Computed values

We ran PET-MAD-S 1.6+D3(BJ) (machine-learned potential) on SbAsSSeI2 (Pm, #6) (1/1 superlattice) and found that its V/N is 29.7 Å3/atom.
We ran GGA-PBEsol on HfTaNbC3 (P3m1) and found that its V/N is 11.4 Å3/atom.
When AuAgCs2O2 (C2/m, #12) (1/1 superlattice) is calculated with GGA-PBEsol, the V/N is 29.6 Å3/atom.
We ran MACE-MPA-0 (machine-learned potential) on ZnCdTe2 (P3m1) (1 + 1 superlattice) and found that its V/N is 33.2 Å3/atom.
We ran GGA-PBEsol on Al4NiRhRu2 (Pmm2, #25) and found that its V/N is 12.8 Å3/atom.
When TaNbN2 (Pmm2) (2 + 2 superlattice) is calculated with GGA-PBE, the V/N is 10.9 Å3/atom.
When CuNiRh (P3m1, #156) is calculated with GGA-PBEsol, the V/N is 12.0 Å3/atom.
When VHfCN (P4/mmm, #123) is calculated with GGA-PBEsol (remark: doubtful), the V/N is 10.4 Å3/atom.
We ran PET-OMat-S (machine-learned potential) on Sn2Mn3V3 (P-6m2, #187) and found that its V/N is 14.5 Å3/atom.
When MoNbSe2S2 (P-6m2, #187) (4/4 superlattice) is calculated with GFN1-xTB (tight binding) (remark: doubtful: it relaxed to a cell whose proportions differ from the given one's by over 8%), the V/N is 17.9 Å3/atom.
We ran PET-OMat-S+D3(BJ) (machine-learned potential) on ZnMgIn2Si2N6 (P1, #1) (2/2 superlattice) and found that its V/N is 12.0 Å3/atom.
We ran MACE-MPA-0 (machine-learned potential) on Sc4GaYN6 (P2/c, #13) (2/2 superlattice) and found that its V/N is 11.8 Å3/atom.
When GeSnSSe (P4/mmm) is calculated with PET-OMat-S (machine-learned potential), the V/N is 24.1 Å3/atom.
We ran GGA-PBEsol on zinc-blende AlAs (F-43m) and found that its V/N is 23.4 Å3/atom. In experiments on it, the volume is 22.67 Å³/atom (diffraction).
When CdZnMg2O4 (P-4m2, #115) (1/1 superlattice) is calculated with GGA-PBEsol, the V/N is 12.9 Å3/atom.
We ran GFN1-xTB (tight binding) on CuAu-ordered GaP0.5As0.5 (P-4m2, #115) and found that its V/N is 23.2 Å3/atom.
When Nb2TaC3 (Cm, #8) is calculated with GGA-PBE, the V/N is 11.6 Å3/atom.
When GaAlIn4As4Sb2 (P3m1, #156) (2/2 superlattice) is calculated with GGA-PBEsol, the V/N is 28.4 Å3/atom.
When CaBr2 (Fm-3m) is calculated with r2SCAN meta-GGA, the V/N is 30.3 Å3/atom. In the lab, CaBr2 (Pnnm) shows a volume of 32.74 Å³/atom (diffraction).
We ran PET-MAD-S 1.6 (machine-learned potential) on ZnCdPdHf (Pmmm, #47) and found that its V/N is 17.5 Å3/atom.
When Au2NaKRb4O2 (P4/mmm, #123) (2/2 superlattice) is calculated with SevenNet-l3i5 (machine-learned potential), the V/N is 31.6 Å3/atom.
We ran GGA-PBE on Hf4CN (P-42_1m, #113) (2/2 superlattice) and found that its V/N is 15.9 Å3/atom.
When ordered PdGe0.5Si0.5 (Pmn2_1, #31) is calculated with GGA-PBE, the V/N is 15.8 Å3/atom.
When In2NaSr (Fm-3m, #225) is calculated with r2SCAN meta-GGA, the V/N is 29.8 Å3/atom.
We ran Stillinger-Weber (force field) on Zn4SeSTe2 (P3m1, #156) (2/2 superlattice) and found that its V/N is 24.9 Å3/atom.
When Li2GaSb (Fm-3m) is calculated with PET-OMat-S (machine-learned potential), the V/N is 19.3 Å3/atom.
We ran MACE-MPA-0 (machine-learned potential) on LaTeBr (Pnma, #62) and found that its V/N is 30.6 Å3/atom.
We ran r2SCAN meta-GGA on HfNbCN (R3m) (2 + 2 superlattice) and found that its V/N is 11.5 Å3/atom.
We ran GGA-PBEsol on CoMnP4 (P2/m, #10) and found that its V/N is 12.5 Å3/atom.
When Pt2GeSi (Pmn21) is calculated with PET-OMAD-S (machine-learned potential), the V/N is 15.5 Å3/atom.
We ran r2SCAN meta-GGA on Cd2Pb2Se2TeS (Pm, #6) (1/1 superlattice) and found that its V/N is 27.4 Å3/atom.
We ran PBE+D3 on Al2GaInP4 (Pm, #6) (1/1 superlattice) and found that its V/N is 21.9 Å3/atom.